Calculated properties

At the DFT-HSE06 level, wurtzite-phase ZnO (relaxed lattice, no epitaxial constraint) shows a lattice constant a of 3.249 Å and a lattice constant c of 5.221 Å.
As measured, LuNi2Sn (Fm-3m) has a = 6.345 Å (diffraction). At the RPBE level, Heusler LuNi2Sn in Fm-3m shows a lattice constant a of 6.475 Å.
Experimentally, HfN (Fm-3m) has a = 4.51 Å (NaCl type, powder, 302 K, X-ray diffraction). At the RPBE level, hafnium(III) nitride in Fm-3m shows a lattice constant a of 4.573 Å.
According to r2SCAN+rVV10, Er-doped layered hexagonal GaN (4.17% of cation sites, layers held flat) (zero external stress, random alloy modelled by one Ga46Er2N48 SQS) (remark: not checked against measurements) has a lattice constant a of 3.331 Å and a lattice constant c of 4.701 Å.
According to DFT (LDA), polar orthorhombic (Pca21) HfO2 with Gd on 12.5% of the cation sites and compensating vacancies on 3.12% of the O sites ((001) film at +2% biaxial strain, one quasi-random Hf28Gd4O62 cell) (remark: not checked against measurements) has a lattice constant a of 5.302 Å, a lattice constant b of 5.124 Å and a lattice constant c of 5.005 Å.
According to r2SCAN+rVV10, wurtzite GaN with 8.33% Gd on the cation sublattice ((0001) thin film under -2% biaxial strain, one quasirandom Ga44Gd4N48 supercell) (remark: not checked against measurements) has a lattice constant a of 3.170 Å and a lattice constant c of 5.289 Å.
According to DFT-PBEsol, an anatase cell of 12 TiO2 units in which strontium replaces 1 of the titanium atoms and 1 oxygen atom is missing (most stable configuration found, fully relaxed cell, P1 symmetry, ideal anatase axes with a ≤ b) (remark: not checked against measurements; the anatase cell is partly reconstructed) has a lattice constant a of 3.497 Å, a lattice constant b of 3.711 Å, a lattice constant c of 10.804 Å, a volume per formula unit of 35.01 Å³ and a largest deviation of a cell angle from 90° of 3.0 degrees.
At the DFT-PBEsol level, La- and F-doped o-Hf0.5Zr0.5O2 (Pca2₁), La on 12.5% of cation sites and F on 6.25% of anion sites (zero external stress, random alloy modelled by one Hf14Zr14La4O60F4 SQS) (remark: not checked against measurements) shows a lattice constant a of 5.316 Å, a lattice constant b of 5.116 Å and a lattice constant c of 5.161 Å.